We ran DFT-PBEsol on orthorhombic BaPbTi2O6 (Pmm2) (uniaxial strain ε = -2% along [001]) (remark: doubtful) and found that its average electron effective mass is 0.67 m₀.
We ran rev-vdW-DF2 on monoclinic Ge4S2SeTe (Pm) (Pm-ordered, unlike-pair fraction 44%) and found that its V/N is 23.6 A^3/atom.
When cubic Cs2RbBiF6 (Fm-3m) ((001)-plane biaxial strain: +1.6%) is calculated with DFT-r2SCAN, the calculated energy band gap is 5.24 eV.
When tetragonal PtNiCu6 (P4/mmm) ((001)-plane biaxial strain: +1.5%) is calculated with DFT-PBE, the electronic DOS in a window of about ±0.2 eV centered on the Fermi energy is 0.505 states/eV per atom, the energy relative to the unstrained structure is 1.956 meV atom⁻¹ and the mean in-plane normal stress in the tension-positive convention is 1.582 GPa.
We ran Stillinger-Weber (force field) on rhombohedral Zn8Se7Te (R3m) and found that its second-order elastic constant C44 is 24.33 GPa.
When monoclinic Al2PAs (Cm) is calculated with GFN1-xTB (tight binding), the θ_D from the mean sound velocity is 394.3 K.
We ran PET-MAD-S 1.6 (machine-learned potential) on trigonal GaBP2 (P3m1) (uniaxial strain ε = -1% along [0001]) and found that its frequency of the lowest Γ-point optical mode (negative values denote imaginary frequencies) is 133.3 cm^-1.
When TaTi3Si2Ge2 (Pmmm) (+4.5% uniaxial strain along [010]) is calculated with DFT-PBEsol, the electronic DOS in a window of about ±0.2 eV centered on the Fermi energy is 0.632 states/eV per atom.
When orthorhombic KMn2F5 (Imma) is calculated with PBE+U, the a-axis lattice constant is 6.344 angstrom, the b is 7.665 angstrom and the c is 11.23 angstrom.
We ran DFT-PBE on hexagonal CeIr3B2 (P6/mmm) and found that its net magnetic moment μ is 0.08 μ_B/atom.
When trigonal GeSi3C3Sn (P3m1) (ε_biax = +2.4% in the (11-20) plane, all other strains zero) is calculated with DFT-PBE, the ⟨d_NN⟩ is 2.027 angstrom, the distance from tin to the closest atom in its first coordination shell is 2.151 angstrom and the longest center-to-vertex distance in the Sn coordination polyhedron is 2.303 angstrom.
We ran HSE06@PBE on orthorhombic Mg2Zn3O5 (Imm2) ((001)-plane biaxial strain: -1%) and found that its calculated minimum direct band gap is 3.220 eV. As measured, Zn0.6Mg0.4O (alloy, wurtzite, P63mc) has an optical gap of 4.35 eV (film, 298 K, approximate, excitonic absorption edge, barrier layers, optical transmittance).
We ran DFT-PBE on a sheet of NbSSe (remark: doubtful) and found that its workfunction is 5.64 eV.
We ran PBE+D3(BJ) on trigonal TaWS2Se2 (P3m1) ((0001)-plane biaxial strain: -1.2%) and found that its V/N is 18.9 A^3/atom.
When tetragonal Na3VO4 (trisodium vanadate) (I-42m) (using the Ag3VO4 cell parameters) is calculated with DFT-r2SCAN (remark: doubtful), the m_h* (harmonic average over directions) is 5.596 m₀.
When GeSi5N8 (Pm) is calculated with GFN1-xTB (tight binding), the V/N is 11.6 A^3/atom.
We ran DFT-PBEsol on trigonal Sc2BN3 (P-3m1) (remark: without LO-TO splitting) and found that its highest phonon wavenumber at q = 0 (without LO–TO splitting) is 744 cm^-1.
We ran DFT-PBE on LaAgO2 (R-3m) and found that its V/N is 19.8 A^3/atom.
We ran DFT (LDA) on MnTiO4 (Cmmm) (remark: not the ground state) and found that its V/N is 9.5 A^3/atom.
When orthorhombic Tl2Ga2SeTe3 (Fmm2) ((100)-plane biaxial strain: -1%) is calculated with DFT (LDA), the V/N is 27.6 A^3/atom.
When orthorhombic TiSiO4 (titanium orthosilicate) (Cmmm) is calculated with DFT-PBE, the average electron effective mass is 0.83 m₀.
We ran DFT-PBE on cubic SrVO3 (Pm-3m) (ferromagnetic) and found that its V/N is 11.5 A^3/atom. Experiment gives SrVO3 (Pm-3m) a volume of 11.33 Å³/atom (diffraction).
When monoclinic W2Mo2Te5SSe2 (Cm) is calculated with rVV10, the formation energy from the elements is -0.27 eV/atom.
We ran DFT-r2SCAN on cubic perovskite calcium titanium oxide ((001)-plane biaxial strain: +1%) and found that its V/N is 11.6 A^3/atom. Experimentally, unstrained CaTiO3 (Pnma) has a volume of 11.17 Å³/atom (298 K, diffraction).